Calculated properties

Crystal  Symmetry  Case  Method  Volume [Å³ per atom]  measured
AuInSb  F-43m, #216  -  HSE06  25  -
AlGa3In4As8  P-4m2, #115  -3% uniaxial deformation along [110]  r2SCAN  25  -
PbPd5Ge  P4/mmm, #123  -  HSE06  17  -
Mn2N  P63/mmc, #194  -  revTPSS  9  -
CuAuK2Te2  C2/m, #12  -  PET-OMat-S+D3(BJ) (machine-learned potential)  34  -
Al3GaInSb5  R3m, #160  R3m atomic arrangement with 29% mixed pairs  PET-MAD-S 1.6 (machine-learned potential)  30  -
HfCo2P2  P-3m1  -  PET-OMat-S (machine-learned potential)  14  -
NaSeO4  P-1, #2  -  PBEsol  14  -
In2AuNi2  P3m1, #156  at 4 GPa  r2SCAN  16  -
C6H2Cl4  P21/c  -  rVV10  16  volume = 15.68 Å³/atom (90 K, diffraction)
Al3PtW2  R-3m, #166  -  HSE06  15  -
Ga2ZnBaGe  F222, #22  I-4m2 site ordering  PET-OMat-S (machine-learned potential)  23  -